Simulation summary

tetragonal PbNa2NP [#123] was studied in PET-OMat-S (machine-learned potential), where its bulk modulus equals 39 GPa.

Within EAM (force field), tetragonal Ta3W [#123] is found to have a bulk modulus of 217 GPa.

Within PET-OMat-S (machine-learned potential), tetragonal Cd7Ge [#123] is found to have a bulk modulus of 43 GPa.

rhombohedral HfSrO2F2 [#160] was studied in SevenNet-l3i5 (machine-learned potential), where its bulk modulus equals 120 GPa.

triclinic SnGeS3Se [#1] was studied in DFT-LDA, where its bulk modulus equals 24 GPa.

Within DFT-LDA, rhombohedral Zn5Hg2S6Te [#160] is found to have a bulk modulus of 73 GPa.

orthorhombic Ti2V2Si3Pd [#47] was studied in PET-OMat-S (machine-learned potential), where its bulk modulus equals 156 GPa.

hexagonal NbVCN [#187] was studied in GGA-PBEsol, where its bulk modulus equals 264 GPa.

rhombohedral Sb2Se3 [R-3m] was studied in PBE+D3(BJ), where its bulk modulus equals 41 GPa. In experiments on Sb2Se3 (Pnma), the bulk modulus is 30 GPa (powder, pressure-volume equation of state).

In3AlSb3As [Pmmm] was studied in PET-MAD-S 1.6 (machine-learned potential), where its bulk modulus equals 56 GPa.

rhombohedral SnMg6O7 [#166] was studied in MACE-MPA-0 (machine-learned potential), where its bulk modulus equals 140 GPa.

Pb2ZrHfO6 [R3m] was studied in GGA-PBE, where its bulk modulus equals 124 GPa.

Within SevenNet-0 (machine-learned potential), rhombohedral Ga5InP6 [#146] is found to have a bulk modulus of 72 GPa.

Within MACE-MPA-0 (machine-learned potential), rhombohedral TaZrSiN [#160] is found to have a bulk modulus of 129 GPa.

Within SevenNet-l3i5 (machine-learned potential), trigonal Ti3SrBa2O9 [#164] is found to have a bulk modulus of 163 GPa.

tetragonal ordered ZnSe0.5S0.5 [#115] was studied in PET-MAD-S 1.6+D3(BJ) (machine-learned potential), where its bulk modulus equals 70 GPa.

Within MACE-MPA-0 (machine-learned potential), TiCrAlC [P3m1] (P3m1 order with 33% unlike pairs) is found to have a bulk modulus of 169 GPa.

V [Im-3m] was studied in GGA-PBE, where its bulk modulus equals 183 GPa. In the lab, V (Im-3m) shows a bulk modulus of 162 GPa.

Within GGA-PBEsol, cubic WO3 [#221] is found to have a bulk modulus of 247 GPa. Experimentally, WO3 (P21/c) has a bulk modulus of 27 GPa.

Within PET-MAD-S 1.6 (machine-learned potential), 2H-InAs is found to have a bulk modulus of 56 GPa. Experimentally, InAs (cubic, F-43m) has a bulk modulus of 58 GPa.

B20 CoSi [#198] was studied in GGA-PBEsol, where its bulk modulus equals 242 GPa. In the lab, it shows a bulk modulus of 207 GPa.

cubic SiO2 [#227] was studied in PET-MAD-S 1.6 (machine-learned potential), where its bulk modulus equals 148 GPa. As measured, SiO2 (amorphous, fused silica) has a bulk modulus of 36.6 GPa.

Within MACE-MPA-0 (machine-learned potential), tetragonal In3Au [#123] (remark: doubtful: it relaxed to a cell whose proportions differ from the given one's by over 8%) is found to have a bulk modulus of 40 GPa.

Within SevenNet-l3i5 (machine-learned potential), tetragonal TaScO4 [#119] is found to have a bulk modulus of 173 GPa.